Simulation summary

According to r2SCAN+rVV10, Hf₂PNSe (P3̄m1) has a cell volume per atom of 18 A^3/atom. According to r2SCAN+rVV10, Li10Ca9B48Te2F10 (P4/mmm) (no spin) has a cell volume per atom of 11 A^3/atom. At the DFT-r2SCAN level, Ga₂Fe₂Ge₃ (Amm2) shows a cell volume per atom of 18 A^3/atom. According to DFT-r2SCAN, SnCrCuSe₄ (Imma) has a cell volume per atom of 22 A^3/atom. At the DFT-r2SCAN level, Mn₂Mg₃Ge₂Te₇ (P3m1) shows a cell volume per atom of 31 A^3/atom. According to r2SCAN+rVV10, MoScSbO₆ (P2₁) has a cell volume per atom of 11 A^3/atom. At the DFT-r2SCAN level, Al₁₄Au₉Sm₂ (I4/mmm) shows a cell volume per atom of 19 A^3/atom. According to DFT-r2SCAN, Os₃Fe₆ScY₂B₆ (R3̄m) has a cell volume per atom of 12 A^3/atom. At the DFT-r2SCAN level, RuB4 (P42/nmc) shows a cell volume per atom of 8 A^3/atom. At the r2SCAN+rVV10 level, ringwoodite (magnesium orthosilicate) shows a cell volume per atom of 9 A^3/atom. Experiment gives Mg2SiO4 (Fd-3m) a volume of 9.36 Å³/atom (diffraction). According to DFT-r2SCAN, VNb₅S₈ (Pmna) has a cell volume per atom of 18 A^3/atom. According to DFT-r2SCAN, MoCrYN₄ (Pc) has a cell volume per atom of 11 A^3/atom. At the DFT-r2SCAN level, Bi₃PbPt₄HfY₃ (I222) shows a cell volume per atom of 24 A^3/atom. According to r2SCAN+U, Fe₂Bi₄O₉ (P4̄2₁c) has a cell volume per atom of 15 A^3/atom. At the DFT-r2SCAN level, TaZr₂Co₂N₅ (Cm) shows a cell volume per atom of 11 A^3/atom. According to r2SCAN+U+rVV10, VSnF₄ (C2/c) has a cell volume per atom of 13 A^3/atom. According to r2SCAN+rVV10, ordered In₀.₈₇₅Ga₀.₁₂₅P (F4̄3m) has a cell volume per atom of 25 A^3/atom. According to DFT-r2SCAN, MoZn₂YO₆ (Pca2₁) has a cell volume per atom of 12 A^3/atom. According to DFT-r2SCAN, YLa₅Ge₄ (P2₁/m) has a cell volume per atom of 30 A^3/atom. At the DFT-r2SCAN level, RuFeMg (Imma) shows a cell volume per atom of 15 A^3/atom. According to r2SCAN+rVV10, BiIn2Se5 (C2/m) (no spin) has a cell volume per atom of 27 A^3/atom. According to SCAN, ordered Sr₀.₂Ca₀.₈O (I4/m) has a cell volume per atom of 14 A^3/atom. According to r2SCAN+rVV10, AlCO₄ (Pm) has a cell volume per atom of 16 A^3/atom. At the r2SCAN+U level, Rh₃CoO₆ (R3) shows a cell volume per atom of 10 A^3/atom.